Computed values

With HSE03, we obtain for ordered Zr0.5Ti0.5O2(100) (Pmn21, #31) (d_slab = 5.8 Å) a calculated lowest direct bandgap of 5.532 eV. Experiment gives bulk Zr0.5Ti0.5O2 (alloy, Pbcn) a band gap of 3.65 eV (diffuse reflectance at room temperature). Calculations on Cu2As (P4/nmm) with GGA-PBE yield a unit cell dimension a of 3.824 angstrom, a lattice constant c of 5.935 angstrom, a crystallographic density D_x of 7.729 g cm⁻³, a nearest-neighbor distance averaged over all atoms of 2.486 angstrom and a shortest nearest-neighbor distance of 2.445 angstrom. As measured, it has a = 3.788, c = 5.942 Å (Cu2Sb type). Calculations on I substituting for S (next to 3 W) in WMoS4 (P-6m2) (1 in 16) with rev-vdW-DF2 (remark: doubtful: it includes the strain energy of another functional's geometry) yield a substitution energy E_sub of 2.38 eV. Calculations on ordered TaW0.5Mo0.5P2 (Cm, #8) with optB88-vdW (remark: doubtful: it includes the strain energy of another functional's geometry) yield a formation energy of -0.69 eV per atom. Calculations on the neutral point defect Si_Co (site 1 of 2) in NiCo3Si8 (Cmmm, #65) (supercell of 24 atoms) with GGA-PBE yield an average outward movement of the atoms coordinating the defect site of 0.128 angstrom and a largest displacement magnitude among host-lattice atoms of 0.131 angstrom. Calculations on ilmenite-type TiZnO3(10-11) (R-3, #148) (d_slab = 8.4 Å) with GGA-PBE yield a CBM depth below vacuum of 3.89 eV. With GGA-PBEsol, we obtain for LaTh2Ir3Cd3 (Amm2) a density of electronic states g(E) within roughly 0.4 eV on either side of the Fermi level of 0.652 states/eV per atom and a ΔH_mix relative to ThIrCd (P-62m) and LaIrCd (P-62m) of -10.35 meV/atom. With GGA-PBEsol, we obtain for AlGa2NP2(11-20) (P3m1, #156) (d_slab = 5.5 Å) a CBM depth below vacuum of 4.76 eV. Calculations on the (100) surface of GaAlS3 (C2/m) (7.6 Å film) with GGA-PBE yield a CBM depth below vacuum of 4.72 eV. With GGA-PBEsol, we obtain for SiO2(010) (Pna21, #33) (d_slab = 10.6 Å) a calculated VBM–CBM gap of 3.71 eV. Measurements on bulk SiO2 (α-quartz, P3121) find a band gap of 8.9 eV. Calculations on Cd4CsAs3 (R-3m, #166) with GGA-PBEsol yield a formation energy of -0.22 eV per atom. Calculations on GaZr2(101) (I4/mcm, #140) (d_slab = 4.2 Å) with r²SCAN yield a WF of 3.84 eV.